Calculated properties

PbHg2Sc3Hf3N5 (space group P3m1, #156) was studied in DFT-PBEsol, where its net magnetic moment equals 0.0 μB/atom.
Within DFT-r2SCAN, normal spinel Mg2TiO4 is found to have an electronic permittivity by r2SCAN of 3.56.
Sb2Se3 (space group P2_1/m, #11) was studied in r2SCAN+rVV10, where its formation energy equals -0.3 eV/atom. As measured, Sb2Se3 (orthorhombic, Pnma) has a formation enthalpy of -127 kJ/mol.
The (010) surface of LuNi3B2 (space group Cmmm) (no spin) was studied in DFT-r2SCAN, where its surface energy equals 2.4 J/m2.
The (012) surface plane of Ca2PtSi3 (space group Fmmm, #69) was studied in DFT-r2SCAN, where its surface energy equals 1.1 J/m2.
YPd3S4 (space group Pm-3n, #223) was studied in DFT-r2SCAN, where its net magnetic moment equals 0.0 μB/atom.
Cu5ZnGa2 (space group Pmm2, #25) was studied in DFT-r2SCAN, where its shear modulus equals 52 GPa and its Young's modulus equals 139 GPa.
Within DFT-r2SCAN, MgTiTeO6 (space group P321, #150) is found to have a density of 5.12 g/cm³, an energy above competing phases of 22 meV/atom and a cohesive energy of 5.15 eV/atom.
KBaZnAlTe4 (space group I222, #23) was studied in r2SCAN+rVV10, where its net magnetic moment equals 0.0 μB/atom.
Within r2SCAN+U, 2H-BaMnO3 (space group P63/mmc) is found to have a volume of 14 Å³/atom. Experimentally, it has a volume of 13.54 Å³/atom (diffraction).
Ba3PN (space group Pnma) was studied in DFT-r2SCAN, where its formation energy equals -0.9 eV/atom.
Within DFT-r2SCAN, VAl4 (space group Cm) is found to have a net magnetic moment of 0.0 μB/atom.
Within r2SCAN, averaged at 300 K, over all directions, LiBS2 (space group I-42d, #122) is found to have a mean hole mass of 0.55 mₑ.
Within DFT-r2SCAN, RbTaO3 (space group P6_3/mmc, #194) is found to have a formation energy of -2.8 eV/atom.
LiSrAs (space group P-6m2, #187) was studied in DFT-HSE06, where its calculated band gap equals 1.3 eV.
Within r2SCAN+rVV10, Sc3Zr6GaGe7Te (space group Pmmn) is found to have a bulk modulus of 96 GPa.
Within an optimally tuned hybrid with spin-orbit coupling, AlSbO4 (space group P-42_1m, #113) is found to have a calculated band gap of 4.9 eV.
Mn2GaCrS4 (space group P2_1/m, #11) was studied in DFT-r2SCAN, where its calculated band gap equals 0.8 eV.
The neutral Br vacancy (V_Br) in Ba4AsTe2Br (space group R-3m, #166) was studied in r2SCAN+rVV10, where its change of the net moment by a vacancy equals 1 μB.
Within evGW0 from r2SCAN, MgGeO3 ilmenite is found to have a least direct gap by evGW0 of 7.44 eV. When MgGeO3 (Pbca) is measured, the optical gap is 5.68 eV (polycrystal, 295 K, diffuse reflectance).
Zr3Te4 (space group P6_3/m, #176) was studied in DFT-r2SCAN, where its formation energy equals -1.1 eV/atom.
Within r2SCAN+U (on a learned potential's structures, which DFT didn't relax again where its forces were small, with any size correction from that potential's own relaxations), Li4MoO5 (space group C2/c, #15) (ion: O, by: vacancy, directions: 1) is found to have a migration barrier for O by vacancies along the easiest path of 1.47 eV.
Within r2SCAN+rVV10, NaTe2 (space group Pnnm, #58) is found to have a formation energy of -0.5 eV/atom.
Within DFT-r2SCAN, the (110) surface plane of double perovskite Ca3TeO6 is found to have a surface energy of 1.3 J/m2.
Within r2SCAN+rVV10, NbMo3O11 (space group P2_1/m, #11) is found to have a volume of 15 Å³/atom.
KLi3Nb4O8 (space group P-3m1, #164) was studied in DFT-r2SCAN, where its density equals 5.65 g/cm³, its energy above competing phases equals 13 meV/atom and its cohesive energy equals 5.91 eV/atom.
SrBiO2Cl (space group Cmcm, #63) was studied in r2SCAN+rVV10, where its volume equals 20 Å³/atom.
Within DFT-r2SCAN, CaSc8Pt10 (space group I4/m) is found to have a volume of 19 Å³/atom.
Within DFT-r2SCAN, Ca3MnN3 (space group R-3, #148) is found to have a largest atomic moment of 1.98 μB, a magnetisation of 0.32 T, a size of the spin polarisation at Fermi level of 100 % and a lead of parallel spins over the best other order of 18 meV per magnetic atom.
Within DFT-r2SCAN, Na5AlO4 (space group Pmmn) is found to have a density of 2.52 g/cm³, an energy above competing phases of 7 meV/atom and a cohesive energy of 4.01 eV/atom.
MgNb8C6As4 (space group P2/m, #10) was studied in DFT-r2SCAN, where its formation energy equals -0.6 eV/atom.
Within DFT-r2SCAN, BaSc3InON (space group P4/nmm) is found to have a calculated band gap of 0.0 eV.